Computed values

With r2SCAN meta-GGA, we obtain for TiNi₂Si₂ [#139] (remark: the magnetic order is undecided) a magnetic moment per atom of 0.1 Bohr magnetons per atom.
Calculations on NbC on nitride planes Al·Al·Al·Al·Al·Al·Al·Al·Al·Al on GaN at −0.5% strain, In in channel plane 4 with DFT (PBEsol) (remark: planes in order from the GaN) yield a 2DEG density of 15.8 10¹²/cm², a smallest buckling of any nitride plane of 0.57 Å, a depth of the two-dimensional electron system (2DES) of 7.76 Å and an energy spacing of the quantised sub-bands of 1.03 eV.
With r2SCAN meta-GGA, we obtain for the NdNi₂Sb₂ (100) surface [#129] (remark: on (100), nearest to Ni) a r2SCAN energy of CH₄ fragments coadsorbed on neighboring sites of 0.47 eV.
With our DFT code (PBEsol), we obtain for ZrO2: monoclinic ZrO2 with 3 C and 1 H added, and 2 O removed, in charge state +1, structure 88fd64 an energy referenced to the starting point of -5.67 eV.
With r2SCAN meta-GGA, we obtain for Ca₃Si₄ [#74] an enthalpy of formation of -0.5 eV atom⁻¹. Experiment gives Ca3Si4 (P63/m) a formation enthalpy of -0.4208 eV/atom (powder, 298 K, Knudsen effusion mass spectrometry and microbalance).
Calculations on PbPtF₆ [#148] with G₀W₀@r²SCAN yield a computed fundamental band gap from G₀W₀ of 5.27 eV.
Calculations on GeO₂ incorporating 5% SnO₂ and 10^19.2 indium atoms per cm³, grown at 800 °C with anion share 1 under a hydrogen pressure of 10^−1 bar and subsequently heat-treated at 750 °C with VASP (PBEsol with hybrid band edges) (remark: hydrogen from H2 or its compound with the anion, whichever gives it the lower chemical potential) yield an acceptor binding energy of 0.118 eV.
With r²SCAN+D4, we obtain for wurtzite aluminum antimonide a magnetic moment per atom of 0.0 Bohr magnetons per atom.